crystal & symmetry & case & functional & result & experiment \\
\hline
TaNbCN & P$\bar{6}$m2, #187 & -1% biaxial strain in the (0001) plane & DFT-PBEsol & lattice parameter along the a axis 2.948 Å; cell parameter along the c axis 11.45 Å; volumetric mass density 11.56 g/cm³; average nearest-neighbor distance ⟨d$_{NN}$⟩ 2.204 Å; minimum first-shell distance around Nb 2.204 Å; longest Nb–neighbour distance in the first coordination sphere 2.248 Å & - \\
PbSiC2 & Pmm2 & at 2 GPa & rev-vdW-DF2 & lattice parameter along the a axis 2.674 Å; unit-cell parameter b 3.119 Å; cell parameter along the c axis 7.306 Å; volumetric mass density 7.068 g/cm³; average nearest-neighbor distance ⟨d$_{NN}$⟩ 1.896 Å; minimum first-shell distance around C 1.502 Å & - \\
ScAuH2F2 & R3m & at 3 GPa & PBE+D3(BJ) & lattice parameter along the a axis 3.263 Å; cell parameter along the c axis 24.48 Å; volumetric mass density 6.223 g/cm³; average nearest-neighbor distance ⟨d$_{NN}$⟩ 1.915 Å; minimum first-shell distance around F 1.831 Å; longest F–neighbour distance in the first coordination sphere 2.334 Å & - \\
TaNbC & P-3m1 & +1.5% biaxial strain in the (11-20) plane & DFT-PBE & lattice parameter along the a axis 3.160 Å; cell parameter along the c axis 10.09 Å; volumetric mass density 11.01 g/cm³; average nearest-neighbor distance ⟨d$_{NN}$⟩ 2.196 Å; minimum first-shell distance around C 2.193 Å; longest C–neighbour distance in the first coordination sphere 2.233 Å & - \\
TiW$_{2}$ & Cmmm, #65 & -0.75% biaxial strain in the (001) plane & DFT-PBE & lattice parameter along the a axis 3.149 Å; unit-cell parameter b 13.37 Å; cell parameter along the c axis 4.559 Å; volumetric mass density 14.38 g/cm³; average nearest-neighbor distance ⟨d$_{NN}$⟩ 2.692 Å; minimum first-shell distance around Ti 2.681 Å & - \\
Ge$_{3}$SiO$_{8}$ & Cmmm, #65 & +1% biaxial strain in the (001) plane & DFT (r2SCAN) & lattice parameter along the a axis 6.211 Å; unit-cell parameter b 6.231 Å; cell parameter along the c axis 5.625 Å; volumetric mass density 5.705 g/cm³; average nearest-neighbor distance ⟨d$_{NN}$⟩ 1.831 Å; minimum first-shell distance around Ge 1.867 Å & - \\
HfTi3Si8 & C222 & -1% biaxial strain in the (001) plane & DFT (LDA) & lattice parameter along the a axis 8.153 Å; unit-cell parameter b 8.457 Å; cell parameter along the c axis 4.819 Å; volumetric mass density 5.464 g/cm³; average nearest-neighbor distance ⟨d$_{NN}$⟩ 2.505 Å; minimum first-shell distance around Si 2.481 Å & - \\
Hf3TiO8 & P2/m & -0.5% biaxial strain in the (100) plane & DFT-PBE & lattice parameter along the a axis 4.837 Å; unit-cell parameter b 3.170 Å; cell parameter along the c axis 9.576 Å; volumetric mass density 8.044 g/cm³; average nearest-neighbor distance ⟨d$_{NN}$⟩ 2.044 Å; minimum first-shell distance around Ti 1.969 Å & - \\
Pb (lead) & Fd$\bar{3}$m, #227 & at 1.5 GPa & DFT (LDA) & lattice parameter along the a axis 6.708 Å; volumetric mass density 9.120 g/cm³; average nearest-neighbor distance ⟨d$_{NN}$⟩ 2.905 Å; mean bond length between the Pb site and its 4 nearest neighbours 2.905 Å & Pb (Fm-3m) at ambient pressure: density 11340 kg/m³ (sheet) \\
Pt4Pd3NiSi8 & Pm & +1% biaxial strain in the (001) plane & DFT (r2SCAN) & lattice parameter along the a axis 6.055 Å; unit-cell parameter b 3.554 Å; cell parameter along the c axis 10.99 Å; volumetric mass density 9.715 g/cm³; average nearest-neighbor distance ⟨d$_{NN}$⟩ 2.407 Å; minimum first-shell distance around Ni 2.348 Å & - \\
YScPb & I4/mmm, #139 & - & DFT-PBE & lattice parameter along the a axis 4.494 Å; cell parameter along the c axis 16.35 Å; volumetric mass density 6.860 g/cm³; average nearest-neighbor distance ⟨d$_{NN}$⟩ 3.145 Å; minimum first-shell distance around Y 3.196 Å; longest Y–neighbour distance in the first coordination sphere 3.602 Å & - \\
CdMnTe$_{2}$ & P$\bar{4}$m2, #115 & - & DFT-PBE & lattice parameter along the a axis 4.560 Å; cell parameter along the c axis 6.430 Å; volumetric mass density 5.249 g/cm³; average nearest-neighbor distance ⟨d$_{NN}$⟩ 2.756 Å & - \\
anti-Ruddlesden-Popper Ba$_{4}$Sb$_{2}$O & I4/mmm, #139 & - & DFT (r2SCAN) & lattice parameter along the a axis 5.275 Å; cell parameter along the c axis 18.36 Å; volumetric mass density 5.257 g/cm³; average nearest-neighbor distance ⟨d$_{NN}$⟩ 3.032 Å; minimum first-shell distance around O 2.638 Å; longest O–neighbour distance in the first coordination sphere 2.638 Å & a = 5.116, c = 17.946 Å (diffraction) \\
Sc$_{2}$GaAlO$_{6}$ & P$\bar{6}$m2, #187 & at 4 GPa & DFT (LDA) & lattice parameter along the a axis 3.208 Å; cell parameter along the c axis 11.42 Å; volumetric mass density 4.612 g/cm³; average nearest-neighbor distance ⟨d$_{NN}$⟩ 1.909 Å; minimum first-shell distance around O 1.829 Å; longest O–neighbour distance in the first coordination sphere 2.095 Å & - \\
ZnSnO$_{2}$ & P4mm, #99 & - & PBE+D3(BJ) & lattice parameter along the a axis 3.880 Å; cell parameter along the c axis 4.468 Å; volumetric mass density 5.335 g/cm³; average nearest-neighbor distance ⟨d$_{NN}$⟩ 2.071 Å & - \\
BaCuAs & P6$_{3}$/mmc, #194 & at 1 GPa & DFT (r2SCAN) & lattice parameter along the a axis 4.318 Å; cell parameter along the c axis 9.176 Å; volumetric mass density 6.181 g/cm³; average nearest-neighbor distance ⟨d$_{NN}$⟩ 2.791 Å; mean bond length between the As site and its 3 nearest neighbours 2.493 Å & BaCuAs (P63/mmc) at ambient pressure: a = 4.372 Å (X-ray diffraction) \\